First-principles data

PET-OMat-S (machine-learned potential) run on NaBaCdP (P4/nmm) finished: lowest optical phonon frequency at Γ (imaginary shown as negative) = 25.18 cm^-1
hybrid DFT (HSE06) run on orthorhombic CaZrO₃, at p = 4 GPa finished: cell volume per atom = 13 Å³ per atom; vs experiment: CaZrO3 (Pnma) at ambient pressure: volume = 12.87 Å³/atom (diffraction)
DFT (r2SCAN) run on LiNbIrIn (F4̄3m) finished: formation energy = -0.5 eV/atom
OFR2 run on CoAu₂In₂ (P3m1) finished: formation energy = 0.0 eV/atom
rev-vdW-DF2 run on Ga₈TeSe₄S₃ (P3m1), at p = 4 GPa finished: cell volume per atom = 22 Å³ per atom
DFT (r2SCAN) run on Ba₂PbO₂S₂ (P2₁/m) finished: directionally averaged hole effective mass (harmonic mean) = 1.092 m_0
SevenNet-0 (machine-learned potential) run on Hf₂Zr₂O (P4/mmm) (remark: without LO-TO splitting) finished: highest Γ-point phonon frequency = 316 cm^-1
G0W0+BSE run on CFN (Pmmn) finished: binding energy of the lowest Q = 0 exciton = 3.777 eV, energy of the first bright exciton = 7.059 eV, n at 589 nm including e–h interaction = 1.384
DFT (r2SCAN) run on pyrochlore-type In₂Si₂O₇, applied [001]–[110] shear of +3.6% finished: electron effective mass m* = 0.30 m_0
hybrid DFT (HSE06) run on CsRbBr2Cl4 (R-3m) finished: computed minimum direct band gap = 3.970 eV, Hill shear modulus = 4.25 GPa, VRH Young's modulus = 11.17 GPa, stiffness matrix element C11 = 14.93 GPa, stiffness matrix element C12 = 8.16 GPa, stiffness matrix element C13 = 4.27 GPa
DFT (PBEsol) run on BiCrO₃ (R3c) (remark: not the ground state) finished: formation energy = -1.6 eV/atom
DFT (LDA) run on Si₇C₅Ge₂ (R3m) finished: cell volume per atom = 13 Å³ per atom
PET-OMat-S (machine-learned potential) run on WMo₆ (C2/m), +1.6% (001) biaxial strain finished: cell volume per atom = 16 Å³ per atom
DFT (PBEsol) run on SnSiNi₆Ge₄ (P6/mmm) finished: cell volume per atom = 14 Å³ per atom
PBEsol+SOC run on Mg₂MnBr₆ (R3̄) finished: largest single-site spin moment (m_max) = 4.398 μB, maximum absolute local orbital moment = 0.011 μB
optB86b-vdW run on 1T-PtS₂ (P3̄m1), applied [112̄0]–[0001] shear of +4.5% (remark: doubtful) finished: electron effective mass m* = 0.29 m_0
HSE06+D3(BJ) run on MnIrO4 (P2/m) (remark: doubtful) finished: largest single-site spin moment (m_max) = 3.259 μB
DFT (PBEsol) run on Zn4SSe3 (Pmm2) finished: electron effective mass m* = 0.11 m_0
DFT (r2SCAN) run on Ta₂Ni₃PdAu₂ (Ibam), Ibam atomic arrangement with 25% mixed pairs finished: density of electronic states g(E) within roughly 0.4 eV on either side of the Fermi level = 0.661 states/eV per atom, energy per atom referenced to the C222 atomic arrangement = -33.11 meV/atom
GW (G0W0 from PBE) run on ScTaO₄ (P2₁) finished: computed band gap = 4.6 eV
MACE-MPA-0 (machine-learned potential) run on Sc2Zn5Cd (Amm2) (remark: without LO-TO splitting) finished: highest Γ-point phonon frequency = 192 cm^-1
DFT (r2SCAN) run on Nb2HfTaC2N2 (C2/m) finished: cell volume per atom = 11 Å³ per atom
hybrid DFT (HSE06) run on Zr2CoNiSi2 (R-3m) finished: computed band gap = 0.0 eV
r²SCAN+rVV10 run on C₂₂H₁₀Cl₄N₂ (P1̄) finished: electron effective mass m* = 1.97 m_0
r²SCAN+SOC run on Sc₃CAs (Cmcm) finished: formation energy = -1.1 eV/atom
PET-OMat-S (machine-learned potential) run on CrTi₅MoN₇ (R3m) finished: Hill shear modulus = 131.8 GPa, VRH Young's modulus = 340.7 GPa, stiffness matrix element C11 = 448.3 GPa, stiffness matrix element C12 = 168.2 GPa, stiffness matrix element C13 = 206.9 GPa, stiffness matrix element C33 = 402.1 GPa
B3PW91 run on AlBiTe (Pnma) finished: computed minimum direct band gap = 2.022 eV, median optical excitation energy = 4.314 eV
DFT (LDA) run on Mg₃Y₃AuSi₂ (P6̄2m) finished: density of electronic states g(E) within roughly 0.2 eV on either side of the Fermi level = 0.279 states/eV per atom
DFT (PBEsol) run on La₂TiN₂Se₂ (I4/mmm) finished: lowest optical phonon frequency at Γ (imaginary shown as negative) = -387.1 cm^-1
DFT (PBEsol) run on Nb₆WFe (Amm2) finished: density of electronic states g(E) within roughly 0.2 eV on either side of the Fermi level = 0.808 states/eV per atom
HSE06+D3(BJ) run on C₄H₉N₇ (P2₁/m) finished: computed minimum direct band gap = 6.627 eV
PET-OMAD-S+D3(BJ) (machine-learned potential) run on C₁₄H₁₂O₈S₄ (P1̄) finished: cell volume per atom = 11 Å³ per atom; vs experiment: volume = 11.43 Å³/atom (100 K, diffraction)